Computed values

Crystal	Space group	System	Method	Remark	Result	lab value
Sc-Pt-Zn compound Sc2PtZn	-	(110) thin film, about 9 Å thick, with Ta for the outermost Sc	DFT-PBEsol	-	workfunction 4.4 eV	-
rhombohedral graphite (C)	R-3m, rhombohedral	nanosheet, 2 layers	rev-vdW-DF2	-	workfunction 4.4 eV	C (graphene): work function = 4.5 eV (monolayer, neutral graphene)
Au-Cu compound Au2Cu3	C2/m, monoclinic	(001)-oriented surface, 5.6 Å film	DFT-PBEsol	-	surface energy σ 1.4 J/m2	Cu0.6Au0.4 (alloy): mean surface energy = 0.93 J/m² (1123 K)
rock-salt SnTe	Fm-3m	-	DFT-PBEsol	-	unit-cell parameter a 6.279 Å; calculated density 6.607 g/cm3; average nearest-neighbor distance 3.140 Å; average distance d_avg from Sn to the 6 nearest atoms 3.140 Å	a = 6.318 Å, density = 6.45 g/cm³ (298 K)
indium gallium aluminum selenide (In2Ga5AlSe8)	P3m1, trigonal	Hg substituting for Ga (HgGa) (site 5 of 5), 1 in 20	HSEsol	doubtful	net magnetic moment of the simulation cell (spin only) 0.500 Bohr magnetons; maximum atom-resolved spin moment 0.058 Bohr magnetons	-
Ti4CN3	P4/mmm	(110) surface, 4.2 Å film	WC	-	workfunction 2.9 eV	-
Hf5N5SO	Cm, monoclinic	-	SevenNet-l3i5 (machine-learned potential)	-	compression modulus 163 GPa	-
tantalum carbide (TaC)	I4/mmm, tetragonal	under -1.6% of biaxial strain in the (001) plane	DFT-PBEsol	-	density of states within about 0.4 eV of the Fermi energy 0.303 states/eV per atom	-